crystal & space group & system & functional & remark & result & measured \\
\hline
MnSe$_{2}$O$_{5}$ & #15 & neutral native selenium interstitial, 32-atom cell, from the pure elements & r2SCAN+rVV10 & - & formation energy 2.94 eV & - \\
Zr2Ni2Ag & P4/mbm & (101) surface, 8.9 Å film & PET-OMat-S (machine-learned potential) & - & surface energy 1.75 J/m2 & - \\
WAs2 & C2/m & - & DFT (r2SCAN) & - & lattice constant a 9.072 Å; lattice constant b 3.349 Å; lattice constant c 7.715 Å; β of the conventional cell 119.4 ° & a = 9.085, b = 3.318, c = 7.69 Å (powder, X-ray diffraction, on the paper's own axes) \\
monoclinic V$_{6}$C$_{5}$ & #12 & (110) slab, 8.4 Å film & DFT (r2SCAN) & - & density of states within about 0.2 eV of the Fermi level 0.631 states/eV per atom & - \\
germanium monophosphide (GeP) & #166 & 2D sheet, 4 layers & HISS & - & calculated smallest direct gap 2.268 eV & bulk GeP (C2/m): band gap 0.9 eV \\
TiPt$_{2}$Ga & #59 & neutral gallium antisite on the titanium site, 32-atom cell & DFT (r2SCAN) & - & mean outward shift of the defect site's first shell of neighbours 0.000 Å; largest shift of a host atom 0.038 Å & - \\
dizinc titanate (Zn$_{2}$TiO$_{4}$) & #95 & gallium replacing titanium, 1 in 4 & SCAN+rVV10 & doubtful: the moment doesn't fit the electron count, so bands are partly filled on this k-mesh & net spin moment of the cell 0.556 μB; largest spin moment on one atom 0.120 μB & - \\
NbPdGa & #107 & (110) slab, 12.3 Å film & hybrid DFT (HSE06) & doubtful: it includes the strain energy of another functional's geometry & surface energy 1.90 J/m2 & - \\
Cs$_{2}$Rb$_{2}$Cd$_{4}$Sb$_{3}$As & #107 & - & hybrid DFT (HSE06) & doubtful & calculated band gap 0.28 eV & - \\
ZrSi3S8 & P-3m1 & - & r2SCAN+rVV10 & - & formation energy -0.89 eV/atom & - \\
AgSn$_{2}$Sb$_{3}$ & #9 & neutral tin monovacancy (site 1 of 2), 36-atom cell & DFT (PBEsol) & doubtful: a label or description may not fit the structure that was computed & mean outward shift of the defect site's first shell of neighbours -0.677 Å & - \\
Sr$_{3}$CoIrO$_{6}$ & #167 & neutral strontium antisite on the cobalt site, 44-atom cell & DFT (PBEsol) & doubtful: the run may have ended in a false, metastable or unconverged electronic or spin state & density of states within about 0.4 eV of the Fermi level 0.501 states/eV per atom; spin polarisation near the Fermi level -37.28 %; net spin moment of the cell 12.54 μB; largest spin moment on one atom 2.629 μB & - \\
Ti$_{2}$Ta$_{4}$Nb & #2 & (010) slab, 6.1 Å film & hybrid DFT (HSE06) & - & work function 3.92 eV & - \\
RhPt$_{3}$ & #221 & (111) slab, 6.7 Å film & r2SCAN+SOC & - & density of states within about 0.2 eV of the Fermi level 1.792 states/eV per atom & - \\
LaRhIn & #189 & (10$\bar{1}$0) slab, 13.1 Å film & DFT (PBEsol) & - & calculated band gap 0.00 eV & - \\
Sc$_{3}$RhCo$_{2}$ & #123 & - & DFT (PBEsol) & - & spin polarisation near the Fermi level 24.92 %; largest spin moment on one atom 0.321 μB & - \\